Calculated properties

8H-SiC [P63mc]; diffusion Monte Carlo on cohesion (with LDA's fixed nodes, against r2SCAN); DMC correction to E_coh 0.06 eV/atom
Cu4Te3S [Pmn21], (010) surface; r2SCAN+rVV10; surface formation energy 0.47 J/m2
Mn2V3O8 [C2/m, No. 12]; r2SCAN meta-GGA (remark: not an altermagnet); transport spin polarization for the optimal current direction 0.00 %; largest altermagnetic band splitting 0.00 eV; average altermagnetic spin splitting 0.000 eV
BaNiZn2 [Cmcm]; r2SCAN meta-GGA; ρ 6.30 g/cm^3; formation energy with respect to competing phases 9 meV per atom; energy of cohesion 2.62 eV/atom; density of states at the Fermi level 0.53 per eV per atom
crystalline pyrazine (C4H4N2); HSE06 hybrid DFT; calculated minimum direct band gap 4.51 eV
ordered Mg0.5Cd0.5GeAs2 [I-4, No. 82]; G0W0 with spin-orbit coupling; calculated electronic band gap 1.14 eV
ScHBr2 [Immm, No. 71]; r2SCAN meta-GGA; heat of formation -1.42 eV/atom
cubic boron monoarsenide [F-43m, No. 216]; DFT (PBEsol); V/N 13.6 Å3/atom; vs observed: volume 13.63 Å³/atom (diffraction)
CsK(OH)2 [P21]; r2SCAN+rVV10; calculated electronic band gap 4.43 eV
Na2CdCl4 [Pbam, No. 55]; r2SCAN meta-GGA; bulk elastic modulus 29 GPa
Ag3NiF6 [P2_1/c, No. 14]; r2SCANh; calculated minimum direct band gap 1.34 eV; ρ 6.19 g/cm^3; formation energy with respect to competing phases 3 meV per atom
LaCdTl [P6_3/mmc, No. 194]; r2SCAN meta-GGA; V/N 28.4 Å3/atom
Na2SiTeO6 [R3, No. 146], ion: Na, by: vacancy, directions: 1; a search for hops corrected in HSE06 (with a learned potential, which alone relaxed some or all structures); V_Na hopping barrier E_mig for the easiest percolating pathway at the HSE06 level 0.38 eV
MnAlB [C2/m], (001) surface; r2SCAN meta-GGA; surface formation energy 1.78 J/m2
Ga2SnO4 [Ama2]; r2SCAN meta-GGA; heat of formation -1.82 eV/atom
Bi2GeTe4 [R-3m, No. 166]; optB86b-vdW; ρ 7.33 g/cm^3; formation energy with respect to competing phases 4 meV per atom; vs observed: density 7.54 g/cm³ (hexagonal, experimental density)
rock-salt burnt lime; r2SCAN meta-GGA; G 82 GPa; modulus of elasticity in tension 200 GPa; vs observed: shear modulus 74 GPa (rock salt, 273 K, Hill average of single-crystal constants, ultrasonic pulse), Young's modulus 200 GPa (ceramic)
Li4SnSe4 [Pnma, No. 62]; HSE06 hybrid DFT; calculated electronic band gap 2.59 eV
ErNiRu [Imma, No. 74]; PBEsol+DMFT at 600 K with a fixed double counting, paramagnetic (remark: 4f levels left out; 4f moments left out); energy gap from paramagnetic DMFT 0.0 eV; effective mass enhancement from dynamical mean-field theory 1.26; DMFT electronic specific heat coefficient per formula unit 7.8 mJ/(mol K²); DMFT local moment μ_loc (instantaneous) 1.512 Bohr magnetons; DMFT local moment m_loc on long timescales 0.10 Bohr magnetons
CuPdS2 [Pmna, No. 53]; r2SCAN meta-GGA; bulk elastic modulus 95 GPa
ilmenite-type sodium metabismuthate; r2SCAN meta-GGA; calculated electronic band gap 1.72 eV; vs observed: band gap 2.6 eV
CaNiGeN [P4/nmm, No. 129]; r2SCAN meta-GGA; magnetic moment per atom 0.00 μB/atom
ordered AgGa0.5Al0.5S2(101) surface [I-4, No. 82]; r2SCAN meta-GGA; surface formation energy 0.47 J/m2
TiNb2C3 [P-3m1, No. 164]; the RPA on formation and cohesion (on r2SCAN's orbitals); RPA cohesive energy 7.41 eV/atom
rock-salt lanthanum monoantimonide [Fm-3m, No. 225]; the relaxation of a second structure type (r2SCAN+rVV10); DFT bandgap difference (zinc blende minus original structure) 1.47 eV; volume change on transformation to the zinc-blende structure 36.3 %
CrTiO4 [I41md]; r2SCANh; calculated electronic band gap 0.77 eV
SrS3 (strontium trisulfide) [Aea2, No. 41]; r2SCAN meta-GGA; ρ 3.03 g/cm^3; formation energy with respect to competing phases 32 meV per atom; energy of cohesion 3.86 eV/atom
ZrPd15In4 [P4/mmm]; r2SCAN meta-GGA; magnetic moment per atom 0.00 μB/atom
Cu4MnSe4 [I-42m]; the RPA on formation and cohesion (on r2SCAN's orbitals) (remark: from α-Mn); E_f (RPA) -0.32 eV/atom
ordered Sb2Se1.5S1.5 [Pmc2_1, No. 26]; r2SCAN+rVV10; heat of formation -0.30 eV/atom
monoclinic Cr5Te8(42-3) surface; r2SCAN meta-GGA; surface formation energy 0.43 J/m2
TiFe14Al [Cmmm]; r2SCAN meta-GGA; V/N 12.0 Å3/atom